Simulation summary

rhombohedral PbCo2TiO6 (R3, No. 146) by CHGNet 0.3.0 (machine-learned potential) -> cell volume per atom 11.6 Å^3/atom
rhombohedral Zr2Ta3C5 (R-3m, No. 166), (0001)-plane biaxial strain: -1.2% by PBEsol -> cell volume per atom 11.4 Å^3/atom
rhombohedral Mo6Cu7 (R-3m, No. 166), (0001)-plane biaxial strain: +1% by PBEsol -> cell volume per atom 13.2 Å^3/atom
rhombohedral Hf2CO (R-3m, No. 166) by LDA -> cell volume per atom 11.6 Å^3/atom
rhombohedral SbBN2 (R3m, No. 160) by PET-OMat-S (machine-learned potential) -> cell volume per atom 10.8 Å^3/atom
CoNiSi4 (P4/mmm) by LDA -> cell volume per atom 12.4 Å^3/atom
BaTaO3 (Pm-3m) by PBEsol -> cell volume per atom 13.6 Å^3/atom
B2 TiZn (Pm-3m, No. 221) by r2SCAN -> cell volume per atom 15.3 Å^3/atom
C54 titanium disilicide (Fddd, No. 70), uniaxial strain ∥ [100]: +1.2% by LDA -> cell volume per atom 13.7 Å^3/atom; vs lab value: unstrained TiSi2 (Fddd): volume = 14.14 Å³/atom (diffraction)
orthorhombic SiO2 (silica) (C2221, No. 20), uniaxial strain ∥ [001]: +3% by WC (remark: doubtful: this method may have relaxed the cell to another structure than the given one) -> cell volume per atom 16.1 Å^3/atom; vs lab value: unstrained SiO2 (C2221): volume = 15.08 Å³/atom (diffraction)
orthorhombic SnSi3Ge4 (I212121, No. 24) by MACE-MPA-0 (machine-learned potential) -> cell volume per atom 23.3 Å^3/atom
Ti2NbCu3 (P3m1), at 15 GPa by PBEsol -> cell volume per atom 12.9 Å^3/atom
tetragonal RbBr3 (rubidium tribromide) (I4/mmm, No. 139) by PBEsol -> cell volume per atom 31.9 Å^3/atom
hexagonal Zn2SeS (P63mc, No. 186) by SevenNet-0 (machine-learned potential) -> cell volume per atom 21.9 Å^3/atom
orthorhombic In3As2Sb (Imm2, No. 44) by PBEsol -> cell volume per atom 30.1 Å^3/atom
hexagonal RbLi4La (P6/mmm, No. 191), uniaxial strain ∥ [0001]: -2% by MACE-MPA-0 (machine-learned potential) -> cell volume per atom 36.3 Å^3/atom
SrAl6ZrO12 (C2) by PBE -> cell volume per atom 12.6 Å^3/atom
TaNbV2O10 (Pm) by r2SCAN -> cell volume per atom 13.0 Å^3/atom
hexagonal CdTe (cadmium telluride) (P63/mmc, No. 194) by RPBE -> cell volume per atom 30.3 Å^3/atom; vs lab value: CdTe (F-43m): volume = 34.01 Å³/atom (diffraction)
tetragonal Sn2SSe (P4/mmm, No. 123), uniaxial strain ∥ [100]: +0.8% by SevenNet-0 (machine-learned potential) -> cell volume per atom 26.5 Å^3/atom
monoclinic MgMnGeO5 (C2/c, No. 15) by PBE+U -> cell volume per atom 11.0 Å^3/atom
rutile TiO2 (P42/mnm), -1.2% biaxial strain in the (100) plane by PBE -> cell volume per atom 10.6 Å^3/atom; vs lab value: unstrained TiO2 (P42/mnm): volume = 10.41 Å³/atom (diffraction)
orthorhombic TlHClF (Ima2, No. 46) by PBEsol -> cell volume per atom 20.3 Å^3/atom
monoclinic FeCo2 (C2/m, No. 12), uniaxial strain ∥ [001]: -0.75% by PBEsol -> cell volume per atom 10.6 Å^3/atom
monoclinic Bi4O3S3 (C2, No. 5) by MACE-MPA-0+D3(BJ) (machine-learned potential) -> cell volume per atom 20.1 Å^3/atom
orthorhombic PbHg2SeTe2 (Imm2, No. 44) by MACE-MPA-0 (machine-learned potential) -> cell volume per atom 38.8 Å^3/atom
Cd2AsI (R3m), at 2 GPa by PET-OMat-S (machine-learned potential) -> cell volume per atom 32.6 Å^3/atom
CsH2PO4 (P21), -1.6% biaxial strain in the (001) plane by r2SCAN -> cell volume per atom 14.4 Å^3/atom; vs lab value: unstrained CsH2PO4 (P21): volume = 14.64 Å³/atom (diffraction)
GaB3N2As2 (Imm2) by LDA -> cell volume per atom 15.0 Å^3/atom
monoclinic NiCuSe2S2 (P2/m, No. 10) by CHGNet 0.3.0 (machine-learned potential) -> cell volume per atom 17.4 Å^3/atom
rhombohedral PbSi4C3Ge2 (R3m, No. 160), under an applied pressure of 8 GPa by GFN1-xTB (tight binding) -> cell volume per atom 15.6 Å^3/atom
KF (Fm-3m), at 10 GPa by PET-MAD-S 1.6 (machine-learned potential) -> cell volume per atom 15.7 Å^3/atom; vs lab value: KF (Fm-3m) at ambient pressure: volume = 19.11 Å³/atom (diffraction)